Benchmark for Cs2CdGe3Se8 (P212121)

Band gap. Calculations give 1.21 eV with DFT-LDA, 3.33 eV with PBE0, 1.38 eV with PBE+D3, 2.59 eV with r²SCANh, 1.21 eV with optB88-vdW, 2.65 eV with HSE06 hybrid DFT, 1.30 eV with vdW-DF-cx, 1.75 eV with r²SCAN-L, 2.28 eV with mBJ, on the r²SCAN+rVV10 structure, 2.10 eV with PBEsol-1/2, on the r²SCAN+rVV10 structure, 1.92 eV with r²SCAN+D4, 1.42 eV with DFT (PBEsol), 1.54 eV with DFT (PBE) and 2.03 eV with LAK. Measurements give 2.49 eV (orthorhombic).

Volume. Calculations give 30.98 Å³/atom with r²SCAN+rVV10, 32.48 Å³/atom with SCAN, 31.67 Å³/atom with rVV10, 28.52 Å³/atom with DFT-LDA, 29.57 Å³/atom with HSE06+D3, 35.34 Å³/atom with DFT (PBE), 35.57 Å³/atom with BEEF-vdW, 30.89 Å³/atom with DFT (PBEsol), 30.62 Å³/atom with vdW-DF3-opt2, 33.02 Å³/atom with r2SCAN meta-GGA, 30.38 Å³/atom with vdW-DF-cx, 34.54 Å³/atom with PBE0, 33.16 Å³/atom with MS2 and 34.66 Å³/atom with HSE06 hybrid DFT. In the lab it is 31.10 Å³/atom (293 K, diffraction).